Benchmark for LiPO3 (P21/c)

### Volume
| source | value | notes |
|---|---|---|
| experiment | 11.91 Å³/atom | diffraction |
| r2SCAN | 11.87 Å³/atom | calculated |